Simulation summary

With DFT-PBEsol, we obtain for ordered CdS0.5Se0.5 in P3m1, No. 156 an elastic stiffness c33 of 90.35 GPa and an elastic stiffness c44 of 14.14 GPa.
Calculations on RbLiS in P6_3/mmc, No. 194 with DFT-PBE yield an elastic stiffness c33 of 43.19 GPa, an elastic stiffness c44 of 15.83 GPa, a Hill-averaged Poisson ratio of 0.215, a longitudinal wave velocity of the polycrystalline aggregate of 4.286 km s⁻¹, a vt (polycrystal) of 2.581 km s⁻¹ and a Debye temperature from elastic constants of 288.4 K.
Calculations on wurtzite AlP in P63mc with DFT-PBEsol yield an elastic stiffness c33 of 171.1 GPa and an elastic stiffness c44 of 35.77 GPa.
With DFT-PBE, we obtain for 2H-silicon carbide an elastic stiffness c33 of 533.3 GPa, an elastic stiffness c44 of 151.6 GPa, a Hill-averaged Poisson ratio of 0.163, a hardness (Vickers, empirical estimate) of 27.95 GPa, a longitudinal wave velocity of the polycrystalline aggregate of 12.04 km s⁻¹ and a vt (polycrystal) of 7.641 km s⁻¹. In the lab, SiC (phase not stated) shows a Poisson's ratio of 0.17 (dense ceramic), a longitudinal speed of sound of 11.94 km/s (ceramic, sintered, 3.16 g/cm3) and a transverse speed of sound of 7.27 km/s (approximate). In the lab, SiC (α, P63mc) shows a Vickers hardness of 2500 kgf/mm² (pressureless-sintered dense commercial ceramic).
Calculations on ordered Sc0.5In0.5N in P3m1, No. 156 with DFT-PBEsol yield an elastic stiffness c33 of 157.7 GPa and an elastic stiffness c44 of 48.63 GPa.
With DFT-PBE, we obtain for trigonal selenium (remark: doubtful: it relaxed to a cell whose proportions differ from the given one's by over 8%) an elastic stiffness c33 of 70.29 GPa, an elastic stiffness c44 of 11.84 GPa, a Hill-averaged Poisson ratio of 0.224, a longitudinal wave velocity of the polycrystalline aggregate of 2.019 km s⁻¹, a vt (polycrystal) of 1.204 km s⁻¹ and a Debye temperature from elastic constants of 128.2 K. Measurements on it find a C33 of 76.1 GPa (trigonal, single crystal, 298 K), a C44 of 14.9 GPa (hexagonal, single crystal, 300 K), a Poisson's ratio of 0.27 (trigonal, isotropic value calculated from elastic data), a longitudinal speed of sound of 3350 m/s (293 K) and a Debye temperature of 150 K (hexagonal, determined at low temperature). Measurements on Se (amorphous) find a transverse speed of sound of 0.96 km/s (290 K).
Calculations on BiBa2NbO6 in P4/mmm, No. 123 with DFT-PBEsol yield an elastic stiffness c33 of 236.2 GPa and an elastic stiffness c44 of 41.53 GPa.
With DFT-PBEsol, we obtain for WTa3 in P4/mmm, No. 123 an elastic stiffness c33 of 326.3 GPa, an elastic stiffness c44 of 72.01 GPa, a Hill-averaged Poisson ratio of 0.358, a longitudinal wave velocity of the polycrystalline aggregate of 4.328 km s⁻¹, a vt (polycrystal) of 2.037 km s⁻¹ and a Debye temperature from elastic constants of 265.2 K.
Calculations on Pb2CdI6 in P3m1, No. 156 with rev-vdW-DF2 yield an elastic stiffness c33 of 20.16 GPa, an elastic stiffness c44 of 6.09 GPa and a direction-averaged hole mass mh (harmonic mean) of 0.864 m_0.
Calculations on LaSi2TaO8 in I-4m2, No. 119 with DFT-PBEsol yield an elastic stiffness c33 of 452.2 GPa and an elastic stiffness c44 of 59.71 GPa.
With DFT-PBE, we obtain for MoOSe in P4/nmm, No. 129 an elastic stiffness c33 of 14.31 GPa, an elastic stiffness c44 of 0.32 GPa and a Hill-averaged Poisson ratio of 0.342.
With DFT-PBEsol, we obtain for ordered Mg0.5Cd0.5Te in I-42d, No. 122 an elastic stiffness c33 of 49.41 GPa and an elastic stiffness c44 of 17.74 GPa.
Calculations on Cd2HgSeTe2 in P3m1, No. 156 with revPBE+D3(BJ) yield an elastic stiffness c33 of 65.92 GPa, an elastic stiffness c44 of 5.47 GPa, a Hill-averaged Poisson ratio of 0.408, a longitudinal wave velocity of the polycrystalline aggregate of 2.980 km s⁻¹, a vt (polycrystal) of 1.177 km s⁻¹ and a Debye temperature from elastic constants of 125.1 K.
Calculations on InAl2Sb3 in P3m1, No. 156 with DFT-PBE yield an elastic stiffness c33 of 90.04 GPa, an elastic stiffness c44 of 22.71 GPa, a Hill-averaged Poisson ratio of 0.262, a hardness (Vickers, empirical estimate) of 3.875 GPa, a longitudinal wave velocity of the polycrystalline aggregate of 4.149 km s⁻¹ and a vt (polycrystal) of 2.355 km s⁻¹.
Calculations on ordered Ga0.5Al0.5Sb in P-4m2, No. 115 with DFT-PBEsol yield an elastic stiffness c33 of 80.78 GPa and an elastic stiffness c44 of 37.92 GPa.
With DFT-PBEsol, we obtain for ordered CuAl0.5Ga0.5O2 in P-3m1, No. 164 an elastic stiffness c33 of 545.9 GPa, an elastic stiffness c44 of 34.26 GPa, a Hill-averaged Poisson ratio of 0.322, a longitudinal wave velocity of the polycrystalline aggregate of 6.892 km s⁻¹, a vt (polycrystal) of 3.529 km s⁻¹ and a Debye temperature from elastic constants of 539.2 K.
Calculations on alpha-cristobalite GeO2 in P41212 with DFT-PBEsol yield an elastic stiffness c33 of 40.61 GPa and an elastic stiffness c44 of 43.15 GPa.
Calculations on stishovite (silica) with DFT-PBE yield an elastic stiffness c33 of 691.5 GPa, an elastic stiffness c44 of 229.0 GPa, a Hill-averaged Poisson ratio of 0.201, a longitudinal wave velocity of the polycrystalline aggregate of 11.42 km s⁻¹, a vt (polycrystal) of 6.985 km s⁻¹ and a Debye temperature from elastic constants of 1146 K. Experimentally, SiO2 (P42/mnm) has a C33 of 775 GPa (stishovite, Brillouin scattering), a C44 of 258 GPa (stishovite, Brillouin scattering), a Poisson's ratio of 0.217 (stishovite), a longitudinal speed of sound of 11.78 km/s (polycrystal, ultrasonic), a transverse speed of sound of 7.405 km/s (stishovite, single crystal, 298 K, Hill average from single-crystal constants, Brillouin scattering) and a Debye temperature of 1217 K (stishovite, 298 K, from elastic constants, from room-temperature elastic moduli).
Calculations on Sc5AlN6 in P3m1, No. 156 (on the lattice of Ga5AlN6) with DFT-PBEsol yield an elastic stiffness c33 of 269.1 GPa, an elastic stiffness c44 of 30.16 GPa, a Hill-averaged Poisson ratio of 0.469, a longitudinal wave velocity of the polycrystalline aggregate of 7.907 km s⁻¹, a vt (polycrystal) of 1.913 km s⁻¹ and a Debye temperature from elastic constants of 290.5 K.
Calculations on GeSi5 in P3m1 with DFT (LDA) yield an elastic stiffness c33 of 196.1 GPa, an elastic stiffness c44 of 58.43 GPa, a Hill-averaged Poisson ratio of 0.219, a hardness (Vickers, empirical estimate) of 9.729 GPa, a longitudinal wave velocity of the polycrystalline aggregate of 7.773 km s⁻¹ and a vt (polycrystal) of 4.663 km s⁻¹.
With DFT (LDA), we obtain for wurtzite CdS in P63mc an elastic stiffness c33 of 101.7 GPa and an elastic stiffness c44 of 15.47 GPa. In experiments on CdS (P63mc), the C33 is 94.8 GPa (single crystal, 298 K) and the C44 is 14.9 GPa (hexagonal, single crystal, constant electric field).
Calculations on w-BN in P63mc with DFT-PBE yield an elastic stiffness c33 of 1014 GPa, an elastic stiffness c44 of 330.5 GPa, a Hill-averaged Poisson ratio of 0.118, a hardness (Vickers, empirical estimate) of 57.86 GPa, a longitudinal wave velocity of the polycrystalline aggregate of 16.01 km s⁻¹ and a vt (polycrystal) of 10.54 km s⁻¹. In experiments on it, the Knoop hardness is 3400 kgf/mm² (wurtzite), the longitudinal speed of sound is 16000 m/s (wurtzite, orientational average, inelastic X-ray scattering) and the transverse speed of sound is 11450 m/s (wurtzite, orientational average, inelastic X-ray scattering). In experiments on BN (F-43m), the Poisson's ratio is 0.12 (single crystal, dense-aggregate value from single-crystal elastic constants).
Calculations on YAlN2 in P4/mmm, No. 123 (at 3 GPa) with DFT (LDA) yield an elastic stiffness c33 of 415.4 GPa and an elastic stiffness c44 of 158.0 GPa.
With DFT-PBEsol, we obtain for MoCo2 in P6_3/mmc, No. 194 an elastic stiffness c33 of 528.1 GPa, an elastic stiffness c44 of 105.3 GPa, a Hill-averaged Poisson ratio of 0.301, a longitudinal wave velocity of the polycrystalline aggregate of 6.849 km s⁻¹, a vt (polycrystal) of 3.655 km s⁻¹ and a Debye temperature from elastic constants of 538.0 K.